Computed values

Within PBE0, ZrSnS3 (Pnma) (remark: without LO-TO splitting) is found to have an ω_max(Γ) of 342 cm-1. In the lab, it shows a highest zone-centre phonon of 331.5 cm⁻¹ (single crystal, 5 K, Raman).
NaCl-type SrTe was studied in revPBE+D3, where its theoretical energy gap equals 1.72 eV. When SrTe (Fm-3m) is measured, the smallest direct gap is 3.6 eV (optical spectroscopy).
zabuyelite (Li2CO3) (C2/c) was studied in revPBE+D3, where its E_f equals -1.90 eV per atom. Experimentally, it has a formation enthalpy of -1215.9 kJ/mol (298 K).
InTe-II was studied in PBE0, where its transverse optical phonon frequency at the Γ point equals 79.5 cm-1.